DFT results

compound & space group & case & method & volume [A^3/atom] & lab value \\
\hline
SnSi11 & Cm, No. 8 & at 6 GPa & PBE & 21.7 & - \\
ZrNb4N5 & I4/mmm, No. 139 & - & LDA & 10.6 & - \\
NbCl2Br2 & Cm, No. 8 & - & PBE+D3(BJ) & 26.6 & - \\
In3TeSeS & Cm, No. 8 & at 1.5 GPa & SevenNet-0+D3(BJ) (machine-learned potential) & 28.8 & - \\
B1 ScN & - & - & r2SCAN & 11.5 & volume 10.94 Å³/atom (diffraction) \\
MgFeO3 & R-3, No. 148 & - & CHGNet 0.3.0 (machine-learned potential) & 10.4 & - \\
Pb3HfZr2O9 & Cmmm, No. 65 & - & SevenNet-0 (machine-learned potential) & 14.8 & - \\
LiIrZn2 & Fm-3m, No. 225 & - & PBEsol & 13.2 & - \\
In3GaO6 & R3, No. 146 & - & PBE & 12.4 & - \\
SnSSe & Cc, No. 9 & uniaxial [010] strain of +0.8% & MACE-MPA-0 (machine-learned potential) & 31.4 & - \\
RbCdF3 & Pm-3m, No. 221 & -0.75% equibiaxial strain in (110) & RPBE & 19.0 & - \\
Sn2SiC & Cm, No. 8 & - & r2SCAN & 19.8 & - \\